{"formula": "W2MoSe4Te2", "sg": "P3m1", "xc": "SCAN", "remark": "doubtful", "CBM effective mass [m_0]": 0.48}
{"formula": "tetragonal intermetallic MgHfRh4Zn2", "sg": "I4mm", "xc": "MACE-MPA-0 (machine-learned potential)", "shear modulus (VRH average) [GPa]": 72.48, "Young's modulus (Voigt–Reuss–Hill average) [GPa]": 189.8, "highest zone-center phonon frequency of the computed cell [cm-1]": 307.6, "E_rel (reference: P4/mmm ordering, 100% unlike pairs) [meV per atom]": -3.134, "Poisson's ratio νH in the Hill approximation": 0.310, "longitudinal sound velocity vl (polycrystalline) [km/s]": 5.034}
{"formula": "orthorhombic intermetallic HfFe2Sn3", "sg": "Cmmm", "xc": "DFT (PBEsol)", "V/N [Å3/atom]": 19.1}
{"formula": "CoPt", "sg": "P-3m1", "case": "on the lattice of CoNi", "xc": "DFT (PBEsol)", "density of states N(E) averaged over approximately EF ± 0.2 eV [states/eV per atom]": 0.660, "Fermi-surface average of vF [10⁵ m/s]": 5.267, "electron spin polarization in an energy window around EF [%]": -14.90, "largest local magnetic moment (spin contribution) [Bohr magnetons]": 1.615, "lab value": "unstrained CoPt (P4/mmm): ordered moment = 1.7 μB (powder, for Co, neutron diffraction)"}